First-principles data

W4Se5Te3 (Cm), uniaxial strain ∥ [010]: +1.2% | r²SCAN+D3(BJ) | a-axis lattice constant: 27.71 Å | b-axis lattice constant: 3.426 Å | unit cell dimension c: 5.832 Å | ρ: 9.243 g/cm³ | average nearest-neighbor distance: 2.575 Å | min. Te–1NN distance: 2.708 Å
ScAuCd (P4/mmm) | PET-OMAD-S (machine-learned potential) (remark: without LO-TO splitting) | highest-frequency Γ mode without LO–TO splitting: 237 cm⁻¹
Mg4PdCu2 (R-3m) | DFT-r2SCAN | bulk modulus: 66 GPa
C10H10Fe (P21/c), P = 4 GPa | HSEsol | calculated smallest direct gap: 4.921 eV
Hf3ZrO8 (P-4m2), -2% (110) biaxial strain | HSE06@PBE | calculated smallest direct gap: 6.302 eV
FeIr3Ni2 (Cmmm) | DFT (LDA) | magnetic moment per atom: 0.46 Bohr magnetons per atom
LuIn2BiTe4 (P2/m) | N12 | bulk modulus: 31 GPa
ScNi4Zn (F-43m) | DFT-r2SCAN | DOS within ~0.2 eV of EF: 0.575 states/eV per atom
WPt2Co (Cmcm), P = 4 GPa | EAM (force field) | average volume per atom: 14.4 Å3/atom
ZrCdAl2 (P4/mmm) | DFT (LDA) | DOS within ~0.2 eV of EF: 0.258 states/eV per atom | average electron speed at the Fermi level: 7.844 10⁵ m/s
C14H12N2O4 (P-1), +1.6% (001) biaxial strain | HSE06+D3 (remark: doubtful: the cell may not be fully relaxed) | calculated bandgap energy: 4.19 eV
Co2TaSi2 (I4/mmm) | PET-OMat-S (machine-learned potential) | elastic modulus C44: 90.17 GPa | Poisson's ratio (Voigt–Reuss–Hill average): 0.304 | polycrystalline longitudinal sound velocity: 5.977 km s⁻¹ | shear sound speed (polycrystalline): 3.173 km s⁻¹ | Debye temperature from elastic wave velocities: 451.7 K
C15 PuPt2 | DFT (LDA) (remark: doubtful: the average over energy may be far from the value at the Fermi level itself, and can even change the other way) | DOS within ~0.2 eV of EF: 2.612 states/eV per atom
Ti3VAl2N2 (P-3m1), P-3m1 order with 17% unlike pairs | MACE-MPA-0 (machine-learned potential) | bulk modulus: 173 GPa
vacancy-ordered double perovskite Cs2TeBr6 | PET-MAD-S 1.6 (machine-learned potential) | average volume per atom: 37.5 Å3/atom [measured: volume 35.71 Å³/atom (diffraction)]
hcp Sc (P63/mmc) | SCAN | DOS within ~0.2 eV of EF: 1.929 states/eV per atom | average electron speed at the Fermi level: 2.336 10⁵ m/s
Co5Pd2 (C2/m) | EAM (force field) | average volume per atom: 12.4 Å3/atom
Sc2CuAgO4 (C2/m) | DFT-PBEsol | direction-averaged hole mass mh (harmonic mean): 1.291 m0
LaCoSi (P4/nmm) | MACE-MPA-0 (machine-learned potential) | average volume per atom: 19.8 Å3/atom
CaCuGa6 (P4/mmm), P = 5 GPa | DFT-PBEsol | average volume per atom: 17.0 Å3/atom
Ti2MnCdC (P4/mmm) | DFT-PBEsol | bulk modulus: 182 GPa
MgZn7S5Se3 (P3m1) | DFT-r2SCAN | average volume per atom: 21.1 Å3/atom
Cd2SeTe (P3m1) | DFT-PBEsol (remark: doubtful: the gap is so narrow that the bands may be crossed or inverted) | calculated bandgap energy: 0.14 eV
NaBaP (F-43m) | BLYP (remark: without LO-TO splitting) | highest-frequency Γ mode without LO–TO splitting: 179 cm⁻¹
stannite-type Cu2ZnSiTe4 | DFT-PBEsol | average volume per atom: 26.0 Å3/atom
In5B3As5Sb3 (R3m) | DFT-r2SCAN | ρ: 5.547 g/cm³ | average nearest-neighbor distance: 2.425 Å | a-axis lattice constant: 4.100 Å | unit cell dimension c: 83.08 Å | average nearest-neighbor distance at the 4-coordinate B site: 2.376 Å
Ag2O (Pnma) | DFT-r2SCAN | E_f: -0.08 eV atom⁻¹ [measured: Ag2O (Pn-3m): formation enthalpy -31.05 kJ/mol (298.15 K)]
V6C3B (R3) | WC | DOS within ~0.2 eV of EF: 0.558 states/eV per atom
Ta3W3Ti2 (Immm), P = 8 GPa | DFT-r2SCAN | distance from Ti to its farthest first-shell neighbor: 3.271 Å | (V − V0)/V0: -3.554 %
Al5CoPd3Pt (Pmm2) | DFT-HSE06 | calculated bandgap energy: 0.00 eV
A15 Mo3Al, uniaxial strain ∥ [111]: +2% | SG4 | average volume per atom: 15.0 Å3/atom
Bi4Ge3O12 (I4/mmm) | rev-vdW-DF2 | direction-averaged hole mass mh (harmonic mean): 1.304 m0